DFT results

crystal; symmetry; case; method; remark; volume [Å³/atom]; lab value
AgSn₄; I4/mmm; -; PET-OMat-S (machine-learned potential); -; 25.8; -
Mn₂FeGa; F-43m; -2% biaxial strain in the (001) plane; PBEsol; doubtful; 11.3; -
K₅NaO₂Po; P4/mmm; -; PBEsol; -; 31.4; -
BaCo₂C₂; I4/mmm; -; PBEsol; -; 13.0; -
wurtzite MgTe; P6₃mc; -; PET-MAD-S 1.6 (machine-learned potential); -; 33.8; volume = 32.42 Å³/atom (diffraction)
HgMg₂S₃; Cm; -; PBEsol; -; 23.5; -
Y₃Hg₂Ga; P4/mmm; -; PET-OMat-S (machine-learned potential); -; 24.9; -
Cs₄Sn₃PbSb₄; P3m1; -; HSE06; -; 42.0; -
GeSe₂; P4₂/mnm; -; PET-OMAD-S (machine-learned potential); -; 23.3; -
AgRu₂; I4/mcm; -; PBEsol; -; 15.5; -
Hg₂PbGeP₄; I-4; -; LDA; -; 23.4; -
VWSi2C4; P3m1; -; HSE06; -; 11.0; -
LaY₃PSbBi₂; Pm; -; PBEsol; -; 28.9; -
AuCu₅; P-62m; -; PET-OMat-S (machine-learned potential); -; 12.9; -
CsAg2TlCl4; P2/m; -; r²SCAN+D4; -; 27.5; -
InAl4Sb5; Cm; -; PBEsol+D3(BJ); -; 29.4; -